Calculations on Zn₂Ni₃W [P4/mmm] with r2SCAN yield a lowest Γ-point phonon frequency excluding acoustic modes (imaginary reported as negative) of 96.35 cm-1. With MS1, we obtain for Sn₂HgPb₃S₆ [C2/m] a computed direct gap Eg,dir of 0.513 eV. With PET-OMAD-S (machine-learned potential), we obtain for CuCo₂Nb [Fm3̄m] (+0.75% biaxial strain in the (001) plane) an E(ε) − E(0) of 0.162 meV per atom and a half-trace of the in-plane stress tensor (compression negative) of 0.374 GPa. With HSE06, we obtain for AlB₄N₅ [R3m] (-0.5% biaxial strain in the (0001) plane) a computed energy gap of 4.14 eV. With HSE06, we obtain for SnSiO₄ [I4̄] (+4.5% biaxial strain in the (001) plane) an out-of-plane strain normal to (001) of -3.489 %. With PBEsol, we obtain for Sc₂S₂Se [Immm] a conduction-band effective mass of 0.42 mₑ. With PET-OMAD-S (machine-learned potential), we obtain for tetrarooseveltite (BiAsO₄) an atomic volume of 12.7 Å³/atom. Experimentally, it has a volume of 12.58 Å³/atom (diffraction). With r²SCAN+D3(BJ), we obtain for Hf2SnSe5Te [Cm] an average nearest-neighbor distance around Hf (CN = 6) of 2.698 Å. With r2SCAN, we obtain for Al₃GaN₃P [Cm] (remark: doubtful: the gap is so narrow that the bands may be crossed or inverted) a computed direct gap Eg,dir of 0.166 eV. With RPA@PBEsol, we obtain for WFe₃V₄ [Im3̄m] (remark: doubtful: it includes the strain energy of another functional's geometry) a formation energy referenced to the Pm3̄m phases of VW and VFe of 30.27 meV per atom. Calculations on RbI₂ [I4/mmm] with HSE06 yield an atomic volume of 54.7 Å³/atom. With r2SCAN, we obtain for InAuAg₂ [P4/mmm] a lowest Γ-point phonon frequency excluding acoustic modes (imaginary reported as negative) of 65.89 cm-1. Calculations on TiTe₂ [R3m] with LDA yield an atomic volume of 25.2 Å³/atom. As measured, TiTe2 (P-3m1) has a volume of 26.76 Å³/atom (diffraction). With LDA, we obtain for MgHgS2 [I41/amd] (remark: without LO-TO splitting) a highest-frequency Γ mode without LO–TO splitting of 293 cm-1. Calculations on In₂AgNi₂Pd [Cmmm] with PBEsol yield an atomic volume of 17.5 Å³/atom. Calculations on SnHgAsSb [R3m] with r²SCAN+D3(BJ) yield a density of states within about 0.2 eV of the Fermi energy of 0.078 states/eV per atom.